Bulk modulus, by material and method

### CrGeTe3 (R-3)
| source | value | notes |
|---|---|---|
| r2SCAN+rVV10 | 30 GPa | calculated |
| DFT (r2SCAN) | 21 GPa | calculated |
| expt. | 48 GPa | 298 K, Birch-Murnaghan fit with pressure derivative 4, high-pressure XRD |

### cotunnite-type ZrO2 (Pnma)
| source | value | notes |
|---|---|---|
| the RPA on the bulk modulus (on r2SCAN's orbitals) | 255 GPa | calculated |
| DFT (r2SCAN) | 240 GPa | calculated |
| DFT (PBEsol) | 247 GPa | calculated |
| DFT (PBE) | 208 GPa | calculated |
| AFQMC on the volume (with the RPA's size correction and r2SCAN's curve) | 235 GPa | calculated |
| expt. | 332 GPa | cotunnite |

### KTaO3 (Pm-3m)
| source | value | notes |
|---|---|---|
| MACE-MPA-0 (machine-learned potential) | 174.7 GPa | calculated |
| LAK | 206.7 GPa | calculated |
| DFT (PBE) | 188 GPa | calculated |
| PBE0 | 213 GPa | calculated |
| HSE06+D3 | 222 GPa | calculated |
| hybrid DFT (HSE06) | 212.2 GPa | calculated |
| SevenNet-l3i5 (machine-learned potential) | 185.1 GPa | calculated |
| DFT-LDA | 218.4 GPa | calculated |
| expt. | 235 GPa | cubic perovskite, adiabatic |
| expt. | 230 GPa | - |

### antipolar orthorhombic HfO2
| source | value | notes |
|---|---|---|
| hybrid DFT (HSE06) | 241 GPa | calculated |
| DFT (r2SCAN) | 240 GPa | calculated |
| expt. | 220 GPa | at room temperature, by x-ray diffraction under pressure |

### SmBi (Fm-3m)
| source | value | notes |
|---|---|---|
| DFT (r2SCAN) | 57 GPa | calculated |
| r2SCAN+rVV10 | 59 GPa | calculated |
| expt. | 68 GPa | synchrotron powder XRD under pressure at room temperature |

### 211 MAX phase V2AlC
| source | value | notes |
|---|---|---|
| HSE06+D3 | 217 GPa | calculated |
| PBE0 | 200 GPa | calculated |
| DFT-LDA | 194 GPa | calculated |
| HSEsol | 205 GPa | calculated |
| DFT (r2SCAN) | 186 GPa | calculated |
| DFT (PBEsol) | 184 GPa | calculated |
| DFT (PBE) | 172 GPa | calculated |
| hybrid DFT (HSE06) | 196 GPa | calculated |
| expt. | 152 GPa | sound velocities |
| expt. | 201 GPa | powder, synchrotron X-ray diffraction in diamond-anvil cell |

### Mg2Si (Fm-3m)
| source | value | notes |
|---|---|---|
| SevenNet-0 (machine-learned potential) | 53.92 GPa | calculated |
| DFT (PBEsol) | 56.5 GPa | calculated |
| BLYP+D3(BJ) | 64.82 GPa | calculated |
| DFT (PBE) | 54.63 GPa | calculated |
| HSEsol | 59.2 GPa | calculated |
| PBE0 | 58.8 GPa | calculated |
| DFT (r2SCAN) | 58.2 GPa | calculated |
| hybrid DFT (HSE06) | 57.9 GPa | calculated |
| expt. | 55 GPa | - |
| expt. | 57 GPa | - |

### ThS (Fm-3m)
| source | value | notes |
|---|---|---|
| DFT (r2SCAN) | 124 GPa | calculated |
| r2SCAN+rVV10 | 128 GPa | calculated |
| rVV10 | 114.5 GPa | calculated |
| DFT-LDA | 136.7 GPa | calculated |
| MACE-MPA-0 (machine-learned potential) | 114.3 GPa | calculated |
| DFT (PBEsol) | 131.5 GPa | calculated |
| expt. | 145 GPa | static compression |

### InTe (Fm-3m)
| source | value | notes |
|---|---|---|
| r2SCAN+rVV10 | 49 GPa | calculated |
| DFT-LDA | 54.3 GPa | calculated |
| MACE-MPA-0 (machine-learned potential) | 35.85 GPa | calculated |
| DFT (PBEsol) | 49 GPa | calculated |
| DFT (PBE) | 40.12 GPa | calculated |
| PET-OMAD-S (machine-learned potential) | 45.32 GPa | calculated |
| DFT (r2SCAN) | 46.18 GPa | calculated |
| PBE+D3 | 43.87 GPa | calculated |
| expt. | 69.7 GPa | 6-coordinate |

### A15 Nb3Al
| source | value | notes |
|---|---|---|
| r2SCAN+rVV10 | 171 GPa | calculated |
| DFT (r2SCAN) | 168 GPa | calculated |
| PET-OMat-S (machine-learned potential) | 143.7 GPa | calculated |
| DFT (PBE) | 161 GPa | calculated |
| DFT-LDA | 182 GPa | calculated |
| PET-OMAD-S (machine-learned potential) | 138.8 GPa | calculated |
| expt. | 177 GPa | powder |

### TlCl (Pm-3m)
| source | value | notes |
|---|---|---|
| optB88-vdW | 28.1 GPa | calculated |
| DFT (r2SCAN) | 28.1 GPa | calculated |
| DFT (PBEsol) | 30.1 GPa | calculated |
| r2SCAN+rVV10 | 31.9 GPa | calculated |
| DFT-LDA | 37.29 GPa | calculated |
| hybrid DFT (HSE06) | 23 GPa | calculated |
| PBE0 | 23.7 GPa | calculated |
| DFT (PBE) | 22.1 GPa | calculated |
| expt. | 23.63 GPa | CsCl type, single crystal, 298 K, adiabatic, ultrasonic pulse |
| expt. | 23.56 GPa | cubic |
| expt. | 23.8 GPa | - |

### C15 NbCr2 (Fd-3m)
| source | value | notes |
|---|---|---|
| optB86b-vdW | 238 GPa | calculated |
| DFT (PBEsol) | 247 GPa | calculated |
| DFT-LDA | 260 GPa | calculated |
| vdW-DF2 | 205 GPa | calculated |
| DFT (PBE) | 229 GPa | calculated |
| PET-OMAD-S (machine-learned potential) | 178.1 GPa | calculated |
| DFT (r2SCAN) | 243 GPa | calculated |
| PBE+D3 | 243 GPa | calculated |
| expt. | 229.4 GPa | experiment quoted from Chu et al. 1995 |